{"compound": "tetragonal Cs2ZnSnI6", "space_group": "No. 83", "method": "PBEsol", "atomic volume [Å³ per atom]": 41}
{"compound": "BiMnO3", "space_group": "R3m", "method": "rev-vdW-DF2", "atomic volume [Å³ per atom]": 13}
{"compound": "10H-zinc sulfide", "space_group": "No. 186", "system": "under biaxial strain of -1.5% in the (10-10) plane", "measured": "unstrained ZnS (10-layer polytype, P63mc): volume 19.76 Å³/atom (diffraction)", "method": "PET-OMat-S (machine-learned potential)", "atomic volume [Å³ per atom]": 20}
{"compound": "hexagonal TiReS4", "space_group": "No. 187", "system": "at a pressure of 6 GPa", "method": "optB88-vdW", "atomic volume [Å³ per atom]": 17}
{"compound": "Sb4As3I3", "space_group": "C2/m", "method": "PBE+D3(BJ)", "atomic volume [Å³ per atom]": 30}
{"compound": "epsilon-FeSi", "space_group": "P213", "method": "PBEsol", "atomic volume [Å³ per atom]": 11}
{"compound": "GaAlN2", "space_group": "P4/mmm", "method": "r2SCAN", "atomic volume [Å³ per atom]": 9}
{"compound": "GeSi3", "space_group": "Pmc21", "method": "MS2", "atomic volume [Å³ per atom]": 20}
{"compound": "tetragonal Fe6CoPt", "space_group": "No. 123", "method": "PBEsol", "atomic volume [Å³ per atom]": 12}
{"compound": "rhombohedral NbMoS4", "space_group": "No. 160", "method": "PBE+D3(BJ)", "atomic volume [Å³ per atom]": 18}
{"compound": "monoclinic In2Ga3N5", "space_group": "No. 5", "system": "-3% [010] uniaxial strain", "method": "GFN1-xTB (tight binding)", "atomic volume [Å³ per atom]": 14}
{"compound": "trigonal Mo2Cu", "space_group": "No. 164", "method": "EAM (force field)", "atomic volume [Å³ per atom]": 16}
{"compound": "rock-salt cesium chloride", "space_group": "No. 225", "measured": "volume 43.24 Å³/atom (diffraction)", "method": "PBE+D3(BJ)", "atomic volume [Å³ per atom]": 42}
{"compound": "monoclinic K3Na3Cu6As4", "space_group": "No. 8", "system": "under biaxial strain of -0.75% in the (001) plane", "method": "PET-OMat-S (machine-learned potential)", "atomic volume [Å³ per atom]": 23}
{"compound": "cubic Mn3Ga", "space_group": "No. 223", "method": "SevenNet-0 (machine-learned potential)", "atomic volume [Å³ per atom]": 12}
{"compound": "rhombohedral Ni4AgCuSn2", "space_group": "No. 166", "method": "PET-OMat-S (machine-learned potential)", "atomic volume [Å³ per atom]": 14}
{"compound": "lonsdaleite germanium", "system": "-1.5% [11-20] uniaxial strain", "measured": "unstrained Ge (Fd-3m): volume 22.63 Å³/atom (298 K, diffraction)", "method": "Tersoff (force field)", "atomic volume [Å³ per atom]": 22}
{"compound": "tetragonal VNi2", "space_group": "No. 139", "measured": "VNi2 (Immm): volume 11.57 Å³/atom (diffraction)", "method": "PET-OMat-S (machine-learned potential)", "atomic volume [Å³ per atom]": 12}
{"compound": "SiO2", "space_group": "P6222", "system": "+2% biaxial strain in the (0001) plane", "measured": "unstrained SiO2 (P6222): volume 13.23 Å³/atom (diffraction)", "method": "Tersoff (force field)", "atomic volume [Å³ per atom]": 14}
{"compound": "hexagonal Au2In", "space_group": "No. 194", "method": "PET-OMat-S (machine-learned potential)", "atomic volume [Å³ per atom]": 20}
{"compound": "2H-tungsten diselenide", "space_group": "No. 194", "measured": "volume 20.26 Å³/atom (diffraction)", "method": "PBE+D3(BJ)", "atomic volume [Å³ per atom]": 20}
{"compound": "trigonal Sc2InGaSe6", "space_group": "No. 164", "method": "MACE-MPA-0+D3(BJ) (machine-learned potential)", "atomic volume [Å³ per atom]": 26}
{"compound": "trigonal Ge2SiC", "space_group": "No. 156", "method": "rev-vdW-DF2", "atomic volume [Å³ per atom]": 17}
{"compound": "orthorhombic Sr3HfZr2O9", "space_group": "No. 65", "method": "PBE", "atomic volume [Å³ per atom]": 14}